{"formula": "Ru3Pt", "sg": "Imm2", "case": "(100) surface, 8.1 Å film", "xc": "DFT (r2SCAN)", "nearest-neighbor distance averaged over all atoms [Å]": 2.576, "film thickness (nucleus to nucleus) [Å]": 6.891, "minimum nearest-neighbour distance [Å]": 2.536}
{"formula": "alpha-BiB3O6", "case": "neutral V_O (site 1 of 3), vs. pure elements, 30 atoms/cell", "xc": "DFT-LDA", "remark": "doubtful: it includes the strain energy of another functional's geometry", "E_form [eV]": 6.61}
{"formula": "Al2PbGeI2", "case": "In_Ge in a sheet, substituted fraction x = 1/4", "xc": "DFT-LDA", "remark": "doubtful: it includes the strain energy of another functional's geometry", "substitution energy E_sub [eV]": 0.16}
{"formula": "tetragonal SrTiO3", "case": "neutral V_Sr, vs. pure elements, 40 atoms/cell", "xc": "DFT (r2SCAN)", "E_form [eV]": 9.61}
{"formula": "orthorhombic HfSn3O8", "sg": "#21", "xc": "r²SCANh", "computed widest gap in the density of states around E_F [eV]": 4.013, "computed energy gap between occupied and unoccupied states [eV]": 4.013}
{"formula": "cubic GaP", "case": "(110) surface plane, thickness t = 21.1 Å", "lab value": "ionisation energy = 6.01 eV ((110) face)", "xc": "HSE06@PBE", "VBM depth below vacuum [eV]": 5.73}
{"formula": "antiperovskite La3AlC", "xc": "LAK", "average DOS within approximately ±0.4 eV of the Fermi level [states/eV per atom]": 0.573}
{"formula": "hexagonal CoFe", "sg": "#187", "case": "(11-20) surface plane, thickness t = 7.5 Å", "xc": "DFT (PBE)", "surface energy per unit area [J/m²]": 2.01}
{"formula": "rhombohedral W4Mo", "sg": "#166", "case": "(0001) surface plane, thickness t = 4.6 Å", "xc": "DFT (PBE)", "workfunction [eV]": 3.92}
{"formula": "trigonal LiInTe2", "sg": "#156", "case": "(11-20) surface plane, thickness t = 4.5 Å", "lab value": "bulk LiInTe2 (tetragonal, I-42d): band gap = 1.5 eV (direct)", "xc": "HSE06+D3(BJ)", "computed minimum direct band gap [eV]": 3.012}
{"formula": "A7 Sb", "case": "(0001) surface plane, thickness t = 18.4 Å", "lab value": "Sb (rhombohedral, R-3m): work function = 4.55 eV", "xc": "DFT (PBEsol)", "workfunction [eV]": 4.31}
{"formula": "orthorhombic Hf2NbN3", "sg": "#71", "case": "(001) surface plane, thickness t = 9.5 Å", "xc": "revPBE", "average DOS within approximately ±0.2 eV of the Fermi level [states/eV per atom]": 0.488}
{"formula": "orthorhombic TiFeB2", "sg": "#31", "case": "(100) surface plane, thickness t = 9.1 Å", "xc": "DFT (PBE)", "remark": "not the ground state", "average DOS within approximately ±0.2 eV of the Fermi level [states/eV per atom]": 0.584, "spin polarisation in the vicinity of the Fermi level [%]": -6.73, "largest single-site spin moment (m_max) [μ_B]": 1.103}
{"formula": "trigonal Al3PAs2", "sg": "#156", "case": "(11-20) surface plane, thickness t = 6.0 Å", "xc": "optB88-vdW", "VBM depth below vacuum [eV]": 5.62}
{"formula": "orthorhombic In2Ga4P3Sb3", "sg": "#25", "case": "neutral O_i, 24 atoms per supercell", "xc": "PBE+D4", "average DOS within approximately ±0.4 eV of the Fermi level [states/eV per atom]": 0.044}
{"formula": "monoclinic HfZrTi2Se8", "sg": "#10", "xc": "DFT-LDA", "average DOS within approximately ±0.4 eV of the Fermi level [states/eV per atom]": 0.262}